monoclinic MgZn5S6 (Cm) by HSE06@PBE => calculated smallest direct gap 3.316 eV
trigonal Ga2AlN3 (P3m1), at 3 GPa by DFT-PBE => change in volume -1.608 %
MnVAsBi (P3m1) by SevenNet-l3i5 (machine-learned potential) => lowest optical phonon at the zone centre (negative if imaginary) 92.42 cm⁻¹
rhombohedral CSi7 (R3) by GFN1-xTB (tight binding) => volume 17.3 Å³/atom
monoclinic Pt3CoSiGe3 (Pm) by DFT-PBEsol => density 12.38 g/cm³, mean distance to the nearest neighbour 2.404 Å, lattice constant a 5.490 Å, lattice constant b 3.604 Å, lattice constant c 6.033 Å, β of the conventional cell 90.20 °
tetragonal CaFe2S4 (I41/amd), at 9 GPa by DFT-r2SCAN (remark: doubtful: the average over energy may be far from the value at the Fermi level itself, and can even change the other way) => density of states within about 0.4 eV of the Fermi level 0.219 states/eV per atom
L12 Pt3Ga (Pm-3m) by DFT-PBEsol => density 18.44 g/cm³, mean distance to the nearest neighbour 2.753 Å, lattice constant a 3.893 Å, mean distance from the Pt site to its 12 nearest neighbours 2.753 Å; vs observed: a = 3.893 Å (L1_2)
perovskite KNiF3 (Pm-3m), +1.6% biaxial strain in the (001) plane by DFT-PBEsol (remark: doubtful; without LO-TO splitting) => highest zone-center phonon frequency 492 cm-1; vs observed: unstrained KNiF3 (Pm-3m): highest zone-centre phonon 448 cm⁻¹ (at room temperature, by infrared reflectivity)
orthorhombic KTlAl2F8 (Cmmm) by DFT-PBEsol => density 4.629 g/cm³, mean distance to the nearest neighbour 1.980 Å, lattice constant a 7.178 Å, lattice constant b 7.179 Å, lattice constant c 6.257 Å, mean distance from the Tl site to its 8 nearest neighbours 2.873 Å
TaTiV2O8 (Cm), -3% biaxial strain in the (001) plane by DFT-PBEsol => volume 11.6 Å³/atom
trigonal Mg2Mn2Ta2O9 (P-3c1) by DFT-r2SCAN => net magnetic moment 0.00 μB/atom
alpha-NiS (P63/mmc), -2.4% biaxial strain in the (0001) plane by DFT-PBEsol => lattice constant a 3.324 Å, lattice constant c 5.209 Å, density 6.048 g/cm³, mean distance to the nearest neighbour 2.319 Å, shortest distance from Ni to its first shell of neighbours 2.319 Å, longest distance from Ni to its first shell of neighbours 2.604 Å; vs observed: unstrained NiS (B8_1 (NiAs type), P63/mmc): a = 3.437, c = 5.35 Å; unstrained NiS (NiAs type, P63/mmc): density 5.5 g/cm³
Ga4N3P (Imm2) by rSCAN (remark: doubtful: it includes the strain energy of another functional's geometry) => formation energy -0.13 eV/atom
trigonal PtNi3GeSi (P3m1) by PET-OMat-S (machine-learned potential) => volume 12.3 Å³/atom
AgBiPI (Pm), at 1.5 GPa by LAK => calculated band gap 0.00 eV
tetragonal InAl2NSb2 (I-4m2) by DFT (LDA) => formation energy -0.14 eV/atom
LaLuO3 (P3m1), -1% uniaxial strain along [0001] by DFT-r2SCAN => volume 14.5 Å³/atom
hexagonal RuBC (P-6m2) by PET-OMat-S (machine-learned potential) (remark: not the ground state) => formation energy 0.53 eV/atom
monoclinic Al4PAsSb2 (Cm), +2% biaxial strain in the (100) plane, other dimensions held by DFT-PBEsol (remark: doubtful: the gap is so narrow that the bands may be inverted) => mean electron effective mass 0.10 m_e
orthorhombic LiAlNb2O6 (Pmm2), at 2 GPa by DFT-r2SCAN => longest distance from Li to its first shell of neighbours 2.245 Å, change in volume -1.777 %
monoclinic Co5Ge2Si3 (C2/m) by MACE-MPA-0 (machine-learned potential) => formation energy -0.27 eV/atom
GeSSe, nanosheet, +2% biaxial strain in its plane by PBE+D3(BJ) (remark: doubtful) => ionization energy 6.16 eV
orthorhombic Si3C2 (Imm2), at 10 GPa by DFT-PBE => density of states within about 0.2 eV of the Fermi level 0.156 states/eV per atom
W2Mo2S7Te (P3m1), +1.5% biaxial strain in the (0001) plane by PBE+D3(BJ) => energy relative to the unstrained cell 6.515 meV/atom, mean in-plane stress, positive in tension 3.911 GPa